DFT results

formula & space group & experiment & functional & remark & volume per atom [Å^3/atom] \\
\hline
CaAu₅Ga₂ & Immm & - & PBEsol & - & 18.9 \\
CuMnGaS₃ & P1 & - & PBEsol & - & 19.0 \\
Ti₅In & Cmmm & - & PET-MAD-S 1.6 (machine-learned potential) & - & 17.9 \\
Ca3PCl3 & Pm-3m & volume = 26.22 Å³/atom (diffraction) & LDA & - & 24.3 \\
Cs₄Ca₂Cl₄IBr₃ & Amm2 & - & MACE-MPA-0 (machine-learned potential) & - & 40.1 \\
beta-diniobium carbide & P3̄1m & - & PET-MAD-S 1.6 (machine-learned potential) & - & 14.1 \\
CsNaSb & I4/mmm & - & PET-MAD-S 1.6 (machine-learned potential) & - & 41.7 \\
Pb4SnSe4Te & R-3m & - & PBEsol & - & 28.9 \\
ZrAuCu & P6̄m2 & - & PBEsol & - & 16.4 \\
MoPt₂Ag & P4/mmm & - & PET-MAD-S 1.6 (machine-learned potential) & - & 15.7 \\
AlInGa₄SeS₅ & Cm & - & rev-vdW-DF2 & - & 23.2 \\
U₂CrN₃ & Immm & - & LDA & doubtful & 11.8 \\